At the PBEsol level, Al$_{2}$NP (No. 156) (remark: doubtful) shows a stiffness matrix element C44 of 49.20 GPa, a Poisson's ratio (Voigt–Reuss–Hill average) of 0.296, an estimated Vickers hardness (empirical correlation) of 8.318 GPa, a polycrystalline longitudinal sound velocity of 8.322 km s⁻¹, a transverse elastic wave velocity in the polycrystal of 4.476 km s⁻¹ and a Debye characteristic temperature from elastic data of 604.1 K.
In experiments on Pd (Fm-3m), the C44 is 71.2 GPa (0 K, adiabatic). According to PBE, palladium has a stiffness matrix element C44 of 63.23 GPa.
In experiments on Ta (Im-3m), the C44 is 82 GPa (bcc), the Poisson's ratio is 0.35 (bcc, soft annealed), the longitudinal speed of sound is 4162 m/s, or 4.162 km/s (isotropic, derived from tabulated elastic moduli), the transverse speed of sound is 2036 m/s, or 2.036 km/s (293 K) and the Debye temperature is 240 K (calorimetric, limit at 0 K). According to WC, tantalum (No. 229) has a stiffness matrix element C44 of 78.68 GPa, a Poisson's ratio (Voigt–Reuss–Hill average) of 0.349, a polycrystalline longitudinal sound velocity of 4.226 km s⁻¹, a transverse elastic wave velocity in the polycrystal of 2.037 km s⁻¹ and a Debye characteristic temperature from elastic data of 261.5 K.
At the PET-OMat-S+D3(BJ) (machine-learned potential) level, Cd$_{5}$S$_{2}$Se$_{2}$Te (No. 160) shows a stiffness matrix element C44 of 10.63 GPa.
According to MACE-MPA-0 (machine-learned potential), BrClLi$_{6}$O$_{2}$ (No. 123) has a stiffness matrix element C44 of 46.33 GPa, a Poisson's ratio (Voigt–Reuss–Hill average) of 0.218, a polycrystalline longitudinal sound velocity of 6.609 km s⁻¹, a transverse elastic wave velocity in the polycrystal of 3.968 km s⁻¹ and a Debye characteristic temperature from elastic data of 564.4 K.
At the LDA level, InGaSb2 (P3m1) (remark: doubtful) shows a stiffness matrix element C44 of 21.59 GPa, a Poisson's ratio (Voigt–Reuss–Hill average) of 0.280, an estimated Vickers hardness (empirical correlation) of 3.860 GPa, a polycrystalline longitudinal sound velocity of 3.805 km s⁻¹, a transverse elastic wave velocity in the polycrystal of 2.103 km s⁻¹ and a Debye characteristic temperature from elastic data of 222.7 K.
At the MACE-MPA-0 (machine-learned potential) level, La2ScAlO6 (R-3) shows a stiffness matrix element C44 of 56.69 GPa, a Poisson's ratio (Voigt–Reuss–Hill average) of 0.324, a polycrystalline longitudinal sound velocity of 6.638 km s⁻¹, a transverse elastic wave velocity in the polycrystal of 3.391 km s⁻¹ and a Debye characteristic temperature from elastic data of 490.7 K.
According to LDA, InMo$_{3}$Te$_{3}$ (No. 176) has a stiffness matrix element C44 of 32.66 GPa, a Poisson's ratio (Voigt–Reuss–Hill average) of 0.249, a polycrystalline longitudinal sound velocity of 3.274 km s⁻¹, a transverse elastic wave velocity in the polycrystal of 1.893 km s⁻¹ and a Debye characteristic temperature from elastic data of 217.4 K.
According to PET-OMAD-S (machine-learned potential), BrCs$_{2}$I$_{5}$Ti (No. 107) has a stiffness matrix element C44 of 8.29 GPa, a Poisson's ratio (Voigt–Reuss–Hill average) of 0.273, a polycrystalline longitudinal sound velocity of 2.093 km s⁻¹, a transverse elastic wave velocity in the polycrystal of 1.170 km s⁻¹ and a Debye characteristic temperature from elastic data of 114.1 K.
At the SevenNet-l3i5 (machine-learned potential) level, divanadium nitride (No. 141) shows a stiffness matrix element C44 of 94.85 GPa.
According to PBEsol, full-Heusler MnRh$_{2}$Ti has a stiffness matrix element C44 of 107.5 GPa, a maximum spin magnetic moment on a single atom of 3.658 μB, a Poisson's ratio (Voigt–Reuss–Hill average) of 0.324, a polycrystalline longitudinal sound velocity of 5.871 km s⁻¹, a transverse elastic wave velocity in the polycrystal of 2.995 km s⁻¹ and a Debye characteristic temperature from elastic data of 415.4 K.
At the PET-OMat-S (machine-learned potential) level, MoRuSi (P-62m) shows a stiffness matrix element C44 of 97.35 GPa, a Poisson's ratio (Voigt–Reuss–Hill average) of 0.313, a polycrystalline longitudinal sound velocity of 6.562 km s⁻¹, a transverse elastic wave velocity in the polycrystal of 3.425 km s⁻¹ and a Debye characteristic temperature from elastic data of 471.6 K.
At the PET-OMat-S (machine-learned potential) level, AlAsB$_{2}$Sb$_{2}$ (No. 156) shows a stiffness matrix element C44 of 53.52 GPa.
According to PET-OMAD-S (machine-learned potential), Hf2Si4C3Ge3 (P3m1) has a stiffness matrix element C44 of 32.22 GPa, a Poisson's ratio (Voigt–Reuss–Hill average) of 0.371, a polycrystalline longitudinal sound velocity of 5.067 km s⁻¹, a transverse elastic wave velocity in the polycrystal of 2.292 km s⁻¹ and a Debye characteristic temperature from elastic data of 298.0 K.
At the r2SCAN+rVV10 level, PbO-type iron telluride (remark: doubtful: the cells may be in different spin or electronic states, so their differences needn't come from the stated change) shows a stiffness matrix element C44 of 20.27 GPa.
According to SevenNet-0 (machine-learned potential), GeNb$_{2}$O$_{6}$ (No. 164) has a stiffness matrix element C44 of 95.92 GPa, a Poisson's ratio (Voigt–Reuss–Hill average) of 0.289, a polycrystalline longitudinal sound velocity of 6.748 km s⁻¹, a transverse elastic wave velocity in the polycrystal of 3.677 km s⁻¹ and a Debye characteristic temperature from elastic data of 547.4 K.
According to MACE-MPA-0 (machine-learned potential), Si$_{3}$Ti$_{3}$W$_{2}$ (No. 193) has a stiffness matrix element C44 of 73.96 GPa.
At the PET-OMat-S (machine-learned potential) level, AlC$_{2}$V (No. 156) shows a stiffness matrix element C44 of 61.97 GPa.
At the PBE+D4 level, In$_{3}$P$_{2}$Sb (No. 156) shows a stiffness matrix element C44 of 21.32 GPa, a Poisson's ratio (Voigt–Reuss–Hill average) of 0.304, an estimated Vickers hardness (empirical correlation) of 3.676 GPa, a polycrystalline longitudinal sound velocity of 4.126 km s⁻¹, a transverse elastic wave velocity in the polycrystal of 2.189 km s⁻¹ and a Debye characteristic temperature from elastic data of 237.7 K.
In the lab, In3La (Pm-3m) shows a Debye temperature of 170 K (AuCu3 type, calorimetric, fit to heat capacity over 7-300 K). According to PET-OMAD-S (machine-learned potential), In$_{3}$La (No. 221) has a stiffness matrix element C44 of 30.32 GPa, a Poisson's ratio (Voigt–Reuss–Hill average) of 0.297, a polycrystalline longitudinal sound velocity of 3.495 km s⁻¹, a transverse elastic wave velocity in the polycrystal of 1.879 km s⁻¹ and a Debye characteristic temperature from elastic data of 210.9 K.
At the SevenNet-l3i5 (machine-learned potential) level, Cu$_{2}$IrNi (No. 99) shows a stiffness matrix element C44 of 84.78 GPa, a Poisson's ratio (Voigt–Reuss–Hill average) of 0.331, a polycrystalline longitudinal sound velocity of 4.229 km s⁻¹, a transverse elastic wave velocity in the polycrystal of 2.128 km s⁻¹ and a Debye characteristic temperature from elastic data of 305.9 K.
According to PBEsol, Si$_{2}$Sn (No. 156) has a stiffness matrix element C44 of 38.22 GPa, a Poisson's ratio (Voigt–Reuss–Hill average) of 0.248, an estimated Vickers hardness (empirical correlation) of 6.260 GPa, a polycrystalline longitudinal sound velocity of 5.602 km s⁻¹, a transverse elastic wave velocity in the polycrystal of 3.241 km s⁻¹ and a Debye characteristic temperature from elastic data of 368.6 K.
At the PET-OMat-S (machine-learned potential) level, Ge$_{7}$Pb (No. 156) shows a stiffness matrix element C44 of 24.59 GPa.
At the SevenNet-0+D3(BJ) (machine-learned potential) level, Bi2GaAlO6 (P-6m2) shows a stiffness matrix element C44 of 91.73 GPa.
In experiments on ZrN (Fm-3m), the C44 is 138 GPa (295 K, neutron scattering), the Poisson's ratio is 0.25 and the Debye temperature is 515 K (calorimetric). According to PBEsol, rock-salt ZrN (Fm-3m) has a stiffness matrix element C44 of 121.5 GPa, a Poisson's ratio (Voigt–Reuss–Hill average) of 0.253, a polycrystalline longitudinal sound velocity of 8.082 km s⁻¹, a transverse elastic wave velocity in the polycrystal of 4.649 km s⁻¹ and a Debye characteristic temperature from elastic data of 675.1 K.
At the r2SCAN+rVV10 level, L12 trinickel silicide shows a stiffness matrix element C44 of 152.7 GPa, a Poisson's ratio (Voigt–Reuss–Hill average) of 0.286, a polycrystalline longitudinal sound velocity of 7.009 km s⁻¹, a transverse elastic wave velocity in the polycrystal of 3.835 km s⁻¹ and a Debye characteristic temperature from elastic data of 584.3 K.
At the PET-OMat-S (machine-learned potential) level, TiWN (P3m1) shows a stiffness matrix element C44 of 92.26 GPa, a Poisson's ratio (Voigt–Reuss–Hill average) of 0.297, a polycrystalline longitudinal sound velocity of 5.897 km s⁻¹, a transverse elastic wave velocity in the polycrystal of 3.167 km s⁻¹ and a Debye characteristic temperature from elastic data of 456.6 K.
In experiments on Au (Fm-3m), the C44 is 42 GPa (cubic, single crystal, 296.5 K), the Poisson's ratio is 0.44 (293 K), the longitudinal speed of sound is 3.24 km/s (293 K, hard-drawn), the transverse speed of sound is 1.2 km/s (approximate) and the Debye temperature is 175 K (from electrical resistivity). According to LDA, gold has a stiffness matrix element C44 of 66.83 GPa, a Poisson's ratio (Voigt–Reuss–Hill average) of 0.412, a polycrystalline longitudinal sound velocity of 3.661 km s⁻¹, a transverse elastic wave velocity in the polycrystal of 1.414 km s⁻¹ and a Debye characteristic temperature from elastic data of 187.1 K.
At the PBEsol level, ordered InP$_{0.5}$Sb$_{0.5}$ (No. 115) (remark: doubtful) shows a stiffness matrix element C44 of 30.17 GPa, a Poisson's ratio (Voigt–Reuss–Hill average) of 0.317, an estimated Vickers hardness (empirical correlation) of 3.273 GPa, a polycrystalline longitudinal sound velocity of 3.899 km s⁻¹, a transverse elastic wave velocity in the polycrystal of 2.017 km s⁻¹ and a Debye characteristic temperature from elastic data of 216.9 K.
At the rVV10 level, AsBi$_{5}$Se$_{3}$Te$_{3}$ (No. 156) shows a stiffness matrix element C44 of 26.64 GPa and a Poisson's ratio (Voigt–Reuss–Hill average) of 0.264.
In the lab, HfN (Fm-3m) shows a C44 of 150 GPa (295 K, neutron scattering), a Poisson's ratio of 0.25 (cubic) and a Debye temperature of 291 K (NaCl type, 298 K, diffraction, X-ray Debye-Waller factors). At the PBE level, rock-salt hafnium nitride shows a stiffness matrix element C44 of 120.1 GPa, a Poisson's ratio (Voigt–Reuss–Hill average) of 0.255, a polycrystalline longitudinal sound velocity of 5.948 km s⁻¹, a transverse elastic wave velocity in the polycrystal of 3.412 km s⁻¹ and a Debye characteristic temperature from elastic data of 497.7 K.
According to PET-OMat-S (machine-learned potential), Cd$_{5}$S$_{3}$Se$_{3}$Zn (No. 156) has a stiffness matrix element C44 of 15.08 GPa, a Poisson's ratio (Voigt–Reuss–Hill average) of 0.350, a polycrystalline longitudinal sound velocity of 3.816 km s⁻¹, a transverse elastic wave velocity in the polycrystal of 1.834 km s⁻¹ and a Debye characteristic temperature from elastic data of 204.7 K.